Ta₂SrBaO₇ (space group Immm, #71) | r2SCAN | thermal expansion at 300 K (a): 4.8 ppm/K | thermal expansion at 300 K (b): 6.5 ppm/K | thermal expansion at 300 K (c): 16.0 ppm/K
Ga₄BaO₇ (space group Pmn2₁, #31) | r2SCAN | thermal expansion at 300 K (a): 0.3 ppm/K | thermal expansion at 300 K (b): 6.8 ppm/K | thermal expansion at 300 K (c): 14.2 ppm/K
chalcopyrite AlAgTe₂ | r2SCAN+rVV10 | thermal expansion at 300 K (a): 10.9 ppm/K | thermal expansion at 300 K (b): 10.9 ppm/K | thermal expansion at 300 K (c): -1.9 ppm/K
orthorhombic YF₃ (space group Pnma, #62) | r2SCAN | thermal expansion at 300 K (a): 0.5 ppm/K | thermal expansion at 300 K (b): 11.8 ppm/K | thermal expansion at 300 K (c): 32.0 ppm/K
Sr2Zr7O16 (space group R-3) | r2SCAN | thermal expansion at 300 K (a): 7.4 ppm/K | thermal expansion at 300 K (b): 7.4 ppm/K | thermal expansion at 300 K (c): 7.4 ppm/K
Cu₂BaO₃ (space group Cmmm, #65) | r2SCAN | thermal expansion at 300 K (a): 12.2 ppm/K | thermal expansion at 300 K (b): -0.7 ppm/K | thermal expansion at 300 K (c): 23.0 ppm/K
YOF (space group P21/c) | r2SCAN | thermal expansion at 300 K (a): 2.7 ppm/K | thermal expansion at 300 K (b): 8.2 ppm/K | thermal expansion at 300 K (c): 7.2 ppm/K
rhombohedral FeBiO₃ | r2SCAN+U | thermal expansion at 300 K (a): 7.1 ppm/K | thermal expansion at 300 K (b): 7.1 ppm/K | thermal expansion at 300 K (c): 12.9 ppm/K [expt.: FeBiO3 (R3c): linear thermal expansion coefficient = 19 10⁻⁶/K (out-of-plane, polycrystalline film under in-plane compressive stress from Si substrate, XRD lattice spacing)]
2H-YCuO2 (space group P63/mmc) | r2SCAN | thermal expansion at 300 K (a): 3.6 ppm/K | thermal expansion at 300 K (b): 3.6 ppm/K | thermal expansion at 300 K (c): 0.3 ppm/K
Ba2MgGe2O7 (space group P-421m) | r2SCAN | thermal expansion at 300 K (a): 7.0 ppm/K | thermal expansion at 300 K (b): 7.0 ppm/K | thermal expansion at 300 K (c): 11.4 ppm/K
SrHfO3 (space group Pnma) | r2SCAN | thermal expansion at 300 K (a): 2.3 ppm/K | thermal expansion at 300 K (b): 9.3 ppm/K | thermal expansion at 300 K (c): 12.0 ppm/K [expt.: linear thermal expansion coefficient = 11.3 10⁻⁶/K (mean coefficient, undoped, dilatometry and HT-XRD), linear thermal expansion coefficient = 11.3 10⁻⁶/K (perovskite, polycrystal, 300 to 1200 K)]
mackinawite (FeS) | r2SCAN+rVV10 | thermal expansion at 300 K (a): 10.6 ppm/K | thermal expansion at 300 K (b): 10.6 ppm/K | thermal expansion at 300 K (c): 17.6 ppm/K [expt.: FeS (pyrrhotite): linear thermal expansion coefficient = 31.5 10⁻⁶/K (in the basal plane, 298 K), linear thermal expansion coefficient = 0.63 10⁻⁶/K (along c)]
SrGe₄O₉ (space group P321, #150) | r2SCAN | thermal expansion at 300 K (a): 6.8 ppm/K | thermal expansion at 300 K (b): 6.8 ppm/K | thermal expansion at 300 K (c): 4.7 ppm/K
D019 WCo3 (space group P63/mmc) | r2SCAN | thermal expansion at 300 K (a): 8.7 ppm/K | thermal expansion at 300 K (b): 8.7 ppm/K | thermal expansion at 300 K (c): 8.7 ppm/K
CuYS₂ (space group P2₁2₁2₁, #19) | r2SCAN | thermal expansion at 300 K (a): -3.3 ppm/K | thermal expansion at 300 K (b): 29.0 ppm/K | thermal expansion at 300 K (c): 19.5 ppm/K
BiSiSe3 (space group R-3) | r2SCAN+rVV10 | thermal expansion at 300 K (a): 8.5 ppm/K | thermal expansion at 300 K (b): 8.5 ppm/K | thermal expansion at 300 K (c): 19.5 ppm/K
Nb₈Cu₂O₂₁ (space group C2/m, #12) | r2SCAN | thermal expansion at 300 K (a): 5.7 ppm/K | thermal expansion at 300 K (b): 5.0 ppm/K | thermal expansion at 300 K (c): 4.2 ppm/K
GeS₂ (space group I4̄2d, #122) | r2SCAN | thermal expansion at 300 K (a): 16.7 ppm/K | thermal expansion at 300 K (b): 16.7 ppm/K | thermal expansion at 300 K (c): 1.0 ppm/K [expt.: GeS2 (amorphous): linear thermal expansion coefficient = 14 10⁻⁶/K (293 K), linear thermal expansion coefficient = 12 10⁻⁶/K (300 to 500 K, glass, below Tg)]
Fe₅B₃ (space group I4/mcm, #140) | r2SCAN | thermal expansion at 300 K (a): 6.3 ppm/K | thermal expansion at 300 K (b): 6.3 ppm/K | thermal expansion at 300 K (c): 10.1 ppm/K
Cu₃AsSe₄ (space group I4̄2m, #121) | r2SCAN | thermal expansion at 300 K (a): 11.5 ppm/K | thermal expansion at 300 K (b): 11.5 ppm/K | thermal expansion at 300 K (c): 11.4 ppm/K
Cu6Sn5 (space group C2/c) | r2SCAN | thermal expansion at 300 K (a): 17.0 ppm/K | thermal expansion at 300 K (b): 17.1 ppm/K | thermal expansion at 300 K (c): 21.0 ppm/K [expt.: linear thermal expansion coefficient = 16.3 10⁻⁶/K (η, monoclinic, 298 to 333 K), linear thermal expansion coefficient = 16.3 10⁻⁶/K (polycrystal, 293 K, push-rod dilatometry from -50 to 200 C)]
8H-SiC (space group P6₃mc, #186) | r2SCAN | thermal expansion at 300 K (a): 2.4 ppm/K | thermal expansion at 300 K (b): 2.4 ppm/K | thermal expansion at 300 K (c): 2.5 ppm/K [expt.: SiC (6H, P63mc): linear thermal expansion coefficient = 4.2 10⁻⁶/K (in the basal plane, 273 to 696 K), linear thermal expansion coefficient = 4.7 10⁻⁶/K (along c)]
CrB-type VB | r2SCAN | thermal expansion at 300 K (a): 5.8 ppm/K | thermal expansion at 300 K (b): 5.1 ppm/K | thermal expansion at 300 K (c): 4.5 ppm/K
ZrAl8C7 (space group R-3m) | r2SCAN | thermal expansion at 300 K (a): 4.9 ppm/K | thermal expansion at 300 K (b): 4.9 ppm/K | thermal expansion at 300 K (c): 7.9 ppm/K
V₃B₄ (space group Immm, #71) | r2SCAN | thermal expansion at 300 K (a): 4.0 ppm/K | thermal expansion at 300 K (b): 7.7 ppm/K | thermal expansion at 300 K (c): 4.4 ppm/K
Mn₅SiB₂ (space group I4/mcm, #140) | r2SCAN | thermal expansion at 300 K (a): 9.7 ppm/K | thermal expansion at 300 K (b): 9.7 ppm/K | thermal expansion at 300 K (c): 13.1 ppm/K
NbCaO₃ (space group Pnma, #62) | r2SCAN | thermal expansion at 300 K (a): 0.7 ppm/K | thermal expansion at 300 K (b): 11.1 ppm/K | thermal expansion at 300 K (c): 13.1 ppm/K
1T-ZrTe₂ (space group P3̄m1, #164) | r2SCAN+rVV10 | thermal expansion at 300 K (a): 14.6 ppm/K | thermal expansion at 300 K (b): 14.6 ppm/K | thermal expansion at 300 K (c): 18.0 ppm/K
h-BN (space group P6₃/mmc, #194) | r2SCAN+rVV10 | thermal expansion at 300 K (a): -2.5 ppm/K | thermal expansion at 300 K (b): -2.5 ppm/K | thermal expansion at 300 K (c): 33.0 ppm/K [expt.: linear thermal expansion coefficient = -2.8 10⁻⁶/K (hexagonal, graphite-like, in the basal plane, 293 K), linear thermal expansion coefficient = 38 10⁻⁶/K (hexagonal layered (h-BN), along c, 300 K, synchrotron x-ray diffraction)]
inverse spinel SnZn₂O₄ (space group Imma, #74) | r2SCAN | thermal expansion at 300 K (a): 6.6 ppm/K | thermal expansion at 300 K (b): 6.0 ppm/K | thermal expansion at 300 K (c): 9.2 ppm/K
alpha-Pt₂Si | r2SCAN | thermal expansion at 300 K (a): 5.9 ppm/K | thermal expansion at 300 K (b): 5.9 ppm/K | thermal expansion at 300 K (c): 12.7 ppm/K
sanmartinite (WZnO₄) | r2SCAN | thermal expansion at 300 K (a): 9.9 ppm/K | thermal expansion at 300 K (b): 10.7 ppm/K | thermal expansion at 300 K (c): 5.6 ppm/K [expt.: linear thermal expansion coefficient = 8 10⁻⁶/K (powder, along a, 300 K, synchrotron and neutron diffraction)]